Calculated properties

Formula & Symmetry & System & Functional & Result & expt. \\
\hline
VRh & P4/mmm & - & PET-OMat-S (machine-learned potential) & min. optical phonon freq. at Γ (imag. as negative) 160.1 cm^-1 & - \\
HP3-silicon disulfide & - & - & r²SCAN & cell length a 5.546 Å; c-axis length 8.695 Å; volumetric mass density 2.290 g/cm3; ⟨d$_{NN}$⟩ 2.136 Å & a = 5.42, c = 8.718 Å (X-ray diffraction); SiS2 (orthorhombic, Ibam): density = 2.04 g/cm³ \\
monoclinic Mg$_{6}$SSe$_{5}$ & C2/m, monoclinic & - & GGA-PBEsol & theoretical E$_{gap}$ 1.87 eV & - \\
SrAuGa3 & I4mm & - & DFT-LDA & electronic density of states near the Fermi level (within about 0.2 eV) 0.336 states/eV per atom & - \\
monoclinic CdCu$_{2}$GeSe$_{2}$Te$_{2}$ & C2, monoclinic & - & r²SCAN & min. optical phonon freq. at Γ (imag. as negative) 46.31 cm^-1 & - \\
trigonal AlInO$_{6}$W & P312, trigonal & - & GGA-PBEsol & volume per atom 10.5 A^3/atom & - \\
omega-phase niobium & - & +1.5% uniaxial deformation along [1$\bar{1}$00] & r²SCAN & average lateral strain -0.452 % & - \\
orthorhombic hafnium diselenide (HfSe$_{2}$) & Pnma, orthorhombic & - & r²SCAN & volume per atom 21.0 A^3/atom & - \\
tetragonal BaGe$_{3}$Pd & I4mm, tetragonal & - & SCAN & electronic density of states near the Fermi level (within about 0.2 eV) 0.368 states/eV per atom & - \\
tetragonal BeMgSe$_{2}$ & I$\bar{4}$2d, tetragonal & - & PET-MAD-S 1.6+D3(BJ) (machine-learned potential) & bulk modulus K 61 GPa & - \\
hexagonal HSY & P6$_{3}$/mmc, hexagonal & (11$\bar{2}$0) plane strained biaxially by +2% & r²SCAN & min. optical phonon freq. at Γ (imag. as negative) 114.2 cm^-1 & - \\
TiSiC2 & P-4m2 & +2.4% uniaxial strain along [100], other dimensions held & r²SCAN & ΔE vs. the undeformed cell 7.367 meV per atom; uniaxial stress (tension positive) 8.288 GPa & - \\